Calculated properties

| Compound | Symmetry | Case | observed | Functional | Remark | Result |
|---|---|---|---|---|---|---|
| CCTO (CaCu₃O₁₂Ti₄) | - | +1.5% (001) biaxial strain | unstrained CaCu3O12Ti4 (Im-3): ordered moment 0.796 μB (for Cu, 2 K, four-circle neutron diffraction) | GGA-PBEsol | - | max. atomic spin moment m_s 0.523 μB |
| AgCo₂Ta | #123 | constrained to the TaRuCo₂ lattice | - | GGA-PBEsol | - | nearest-neighbor distance averaged over all atoms 2.603 Å; mean distance between the silver site and the 12 closest atoms 2.607 Å |
| BaFe₂S₃ | #63 | - | - | SCAN | doubtful: it includes the strain energy of another functional's geometry | formation energy from the elements -1.0 eV per atom |
| HgS₂Sn | #166 | - | - | SCAN | doubtful: it includes the strain energy of another functional's geometry | formation energy from the elements -0.2 eV per atom |